Calculated properties

Ge2O7PbV [Ama2, no. 40]
functional: PBE+U
a-axis length: 7.437 Å
lattice parameter b: 15.72 Å
unit-cell parameter c: 5.519 Å

S5TaV [P2/m, no. 10], under 2 GPa pressure
functional: DFT (PBEsol)
a-axis length: 4.565 Å
lattice parameter b: 4.042 Å
unit-cell parameter c: 14.66 Å
crystal density: 4.819 g/cm³
mean nearest-neighbor separation: 2.283 Å
shortest V–X distance (X in the first shell): 2.184 Å

Al3As6Ga4Sb [I-4m2, no. 119]
functional: DFT (PBEsol)
a-axis length: 4.059 Å
unit-cell parameter c: 40.19 Å
crystal density: 4.669 g/cm³
mean nearest-neighbor separation: 2.476 Å

GaSbTi6 [P-6m2, no. 187], under 7.5 GPa pressure
functional: r2SCAN meta-GGA
a-axis length: 5.681 Å
unit-cell parameter c: 4.609 Å
crystal density: 6.170 g/cm³
mean nearest-neighbor separation: 2.820 Å

platinum(IV) selenide (PtSe2), two-dimensional structure
functional: DFT (PBE)
a-axis length: 3.745 Å
mean nearest-neighbor separation: 2.529 Å
out-of-plane distance between the outermost atoms: 2.622 Å

AlBGa2N4 [R3m, no. 160]
functional: DFT (PBEsol)
a-axis length: 3.022 Å
unit-cell parameter c: 29.66 Å
crystal density: 4.953 g/cm³
mean nearest-neighbor separation: 1.776 Å

Al4Ni3Pt [P4/mmm, no. 123]
functional: DFT (PBE)
a-axis length: 2.913 Å
unit-cell parameter c: 12.04 Å
crystal density: 7.787 g/cm³
mean nearest-neighbor separation: 2.532 Å
shortest Pt–X distance (X in the first shell): 2.673 Å
distance from Pt to its farthest first-shell neighbor: 3.139 Å

WGeSi [Cm], +3% uniaxial strain along [010]
functional: r2SCAN meta-GGA
a-axis length: 12.18 Å
lattice parameter b: 4.763 Å
unit-cell parameter c: 4.593 Å
crystal density: 10.82 g/cm³
mean nearest-neighbor separation: 2.609 Å
shortest W–X distance (X in the first shell): 2.609 Å

Cu3IrN [Pm-3m, no. 221]
functional: DFT (PBEsol)
a-axis length: 3.813 Å
crystal density: 11.89 g/cm³
mean nearest-neighbor separation: 2.064 Å

DyFe4Sb12 [Im-3, no. 204]
functional: DFT (PBE)
a-axis length: 9.166 Å

FeLi2MnO4 [I-4m2, no. 119], ε_[110] = -2%, uniaxial
functional: DFT (PBE)
a-axis length: 4.037 Å
unit-cell parameter c: 8.694 Å
crystal density: 4.423 g/cm³
mean nearest-neighbor separation: 1.997 Å
shortest Li–X distance (X in the first shell): 2.020 Å
distance from Li to its farthest first-shell neighbor: 2.246 Å

NiWO4 [P2/c], -1.2% uniaxial strain along [100]
functional: DFT (PBE)
a-axis length: 4.559 Å
lattice parameter b: 5.739 Å
unit-cell parameter c: 4.977 Å
crystal density: 7.818 g/cm³
mean nearest-neighbor separation: 1.896 Å
shortest Ni–X distance (X in the first shell): 2.039 Å
measured: NiWO4 (P2/c): a = 4.599, b = 5.664, c = 4.91 Å (powder X-ray diffraction, on the paper's own axes)